Simulation summary

When Pb2W2S3Se5 (P3m1) is calculated with DFT-LDA (remark: doubtful: it includes the strain energy of another functional's geometry), the formation enthalpy is -0.12 eV per atom.
We ran r²SCAN on ZrNb₅C₄ (#156) and found that its D(E) averaged from about 0.2 eV below to about 0.2 eV above E_F is 0.560 states/eV per atom.
We ran HSE12s+SOC on BaLuP2O8 (P-3m1) and found that its D(E) averaged from about 0.4 eV below to about 0.4 eV above E_F is 0.600 states/eV per atom.
When antifluorite Mg2Sn (Fm-3m) is calculated with r²SCAN (remark: without LO-TO splitting), the highest Γ-point phonon frequency is 224 cm-1. Measurements on it find a highest zone-centre phonon of 221 cm⁻¹ (antifluorite, ceramic, 300 K, Raman spectroscopy).
When SbBPAs (#160) is calculated with r2SCAN-L, the D(E) averaged from about 0.2 eV below to about 0.2 eV above E_F is 0.233 states/eV per atom and the mean Fermi speed is 12.53 10⁵ m/s.
We ran EAM (force field) on Pd9Ni2Au (P4/mmm) and found that its Voigt–Reuss–Hill shear modulus is 48.24 GPa, its VRH Young's modulus is 133.1 GPa, its stiffness matrix element C11 is 220.9 GPa, its stiffness matrix element C12 is 166.0 GPa, its stiffness matrix element C13 is 164.7 GPa and its stiffness matrix element C33 is 216.6 GPa.
When TiWAl₆ (#12) is calculated with vdW-DF-C09 (remark: doubtful: it includes the strain energy of another functional's geometry), the formation enthalpy is -0.28 eV per atom.
When MgZn3S3Se (Cm) is calculated with GGA-PBEsol, the volume per atom is 20.8 A^3/atom.
We ran HSE on willemite-type zinc orthogermanate and found that its theoretical bandgap energy is 4.05 eV. When it is measured, the band gap is 4.6 eV (willemite).
We ran HSE on Cd₂Zn₄STe₂Se₃ (#8) (-1% isotropic strain within the (001) plane) and found that its volume per atom is 26.0 A^3/atom.
We ran GGA-PBEsol on Mn₂Ti₂CSi₂ (#139) (at the lattice parameters of Mn₂Zr₂CSi₂) and found that its bulk modulus B is 116 GPa.
We ran PET-OMat-S (machine-learned potential) on Sc5RuAg4 (P4/mmm) and found that its Voigt–Reuss–Hill shear modulus is 34.34 GPa, its VRH Young's modulus is 91.11 GPa, its stiffness matrix element C11 is 128.3 GPa, its stiffness matrix element C12 is 68.42 GPa, its stiffness matrix element C13 is 71.48 GPa and its stiffness matrix element C33 is 110.6 GPa.
We ran r2SCAN+rVV10 on GaS (gallium monosulfide) (#166) (+2% isotropic strain within the (101̄0) plane) and found that its hole effective mass (harmonic mean over directions) is 0.597 m_0.
When Pb₄AtI₇ (#8) is calculated with rVV10, the effective mass of electrons is 0.29 m_0.
We ran rev-vdW-DF2 on Zr₂ReTe₆ (#12) and found that its volume per atom is 27.8 A^3/atom.
When C5H10N2O7P2 (P-1) (at 6 GPa) is calculated with rVV10, the hole effective mass (harmonic mean over directions) is 2.852 m_0.
We ran GGA-PBEsol on CuC₂N₃ (copper(I) dicyanamide) (#62) (+2% isotropic strain within the (001) plane) (remark: doubtful) and found that its hole effective mass (harmonic mean over directions) is 1.065 m_0.
We ran optB86b-vdW on Ta₈N (#136) and found that its D(E) averaged from about 0.4 eV below to about 0.4 eV above E_F is 0.797 states/eV per atom.
We ran r²SCAN on SiSn (P63mc) (+3% biaxial strain in the (0001) plane) and found that its strain-induced change in total energy is 22.20 meV per atom and its ⟨σ_∥⟩ (tension positive) is 4.091 GPa.
When Mg3V2O8 (Cmce) is calculated with HSE, the theoretical bandgap energy is 4.90 eV. In experiments on Mg3V2O8 (Cmce), the optical gap is 3.85 eV (fundamental absorption boundary, optical absorption).
We ran HSE06+D3(BJ) on C₁₆H₆Cl₂N₄ (#14) (pressure: 2 GPa) (remark: without LO-TO splitting) and found that its highest Γ-point phonon frequency is 3252 cm-1.
We ran r2SCAN+D3(BJ) on C₃Se₈ (#2) and found that its volume per atom is 23.7 A^3/atom.
When Au5LaS4 (P-1) is calculated with r²SCAN, the volume per atom is 23.5 A^3/atom.
We ran GGA-PBEsol on NaHgS (C2/m) (on the lattice of NaHgSe) and found that its bulk modulus B is 11 GPa.
When Na2TlNbO4 (I-42m) is calculated with mTASK, the effective mass of electrons is 0.76 m_0.
We ran r²SCAN on Sr₂PtAuGa₁₂ (#139) and found that its volume per atom is 19.7 A^3/atom.
We ran optPBE-vdW on Cs₂CaCu₂S₄ (#12) and found that its D(E) averaged from about 0.2 eV below to about 0.2 eV above E_F is 0.866 states/eV per atom.
When RbIBr₂ (rubidium dibromoiodate) (#166) (under uniaxial strain of +2.4% in the [0001] direction) is calculated with HSE, the mean lateral strain ε_lat is -1.223 %.
We ran WC on V₂Pb (#139) (at the lattice parameters of V₂Sn) and found that its D(E) averaged from about 0.2 eV below to about 0.2 eV above E_F is 0.677 states/eV per atom and its mean Fermi speed is 2.929 10⁵ m/s.
When PtNi₃S₆ (#155) is calculated with GGA-PBEsol, the volume per atom is 15.0 A^3/atom.
When Cs₂NaNbOCl₅ (#107) is calculated with GGA-PBEsol, the formation enthalpy is -1.91 eV per atom.
We ran PBEsol+U on Bi₂RuAlO₆ (#166) and found that its D(E) averaged from about 0.2 eV below to about 0.2 eV above E_F is 0.325 states/eV per atom, its spin polarisation of the electronic states near the Fermi level is -87.97 % and its maximum atom-resolved spin moment is 0.792 μB.